DFT (PBEsol) gives F substituting for C (4-fold site) in a sheet of Pb3SiC2 (1 in 8) (remark: doubtful) a workfunction of 4.57 eV. DFT (PBE) predicts that the bcc In(001) surface (5.7 Å film) has a workfunction of 4.03 eV. As measured, In (phase not stated) has a work function of 4.12 eV (polycrystal or average over low-index faces). DFT (PBEsol) predicts that the SiTi(100) surface in #65 (9.0 Å film) has a workfunction of 3.93 eV. DFT (PBEsol) predicts that the (110) surface of FeCo in Pm-3m (11.9 Å film) has a workfunction of 4.97 eV. DFT (r2SCAN) predicts that the hcp Y(11-20) surface (3.6 Å film) has a workfunction of 2.77 eV. In experiments on Y (P63/mmc), the work function is 3.1 eV (photoelectric measurement). optB86b-vdW predicts that a (111) slab of W (about 7 Å thick, with Fe for the outermost W) has a workfunction of 4.62 eV. DFT (r2SCAN) predicts that substitutional arsenic on the oxygen site (As_O) in a sheet of OSn (25% As) (remark: doubtful) has a workfunction of 3.77 eV. DFT (LDA) gives the ordered In0.25Al0.75As(100) surface in #139 (10.7 Å film) a workfunction of 4.86 eV. DFT (PBE) gives a (100) slab of Al4Ti (about 11 Å thick ({210} on the underlying cubic axes)) a workfunction of 4.43 eV. DFT (PBEsol) predicts that the MgSb2(001) surface in #11 (8.4 Å film) has a workfunction of 3.92 eV. rev-vdW-DF2 predicts that the hexagonal close-packed Tc(10-10) surface (14.1 Å film) has a workfunction of 4.80 eV. In the lab, Tc (P63/mmc) shows a work function of 4.88 eV (polycrystal). DFT (PBE) predicts that the CGeSi6(010) surface in #8 (5.6 Å film) has a workfunction of 4.82 eV. DFT (PBEsol) gives a neutral gallium vacancy defect (Vac_Ga) in a sheet of GaSe (36-atom cell) a workfunction of 5.66 eV. DFT (LDA) gives the Cu2IN2Sc(11-20) surface in #187 (6.5 Å film) a workfunction of 4.83 eV. DFT (LDA) gives a two-dimensional crystal of MoS4Zr in #59 (1 layer) a workfunction of 6.27 eV. DFT (PBEsol) predicts that the AuCu(100) surface in #59 (5.6 Å film) has a workfunction of 4.83 eV.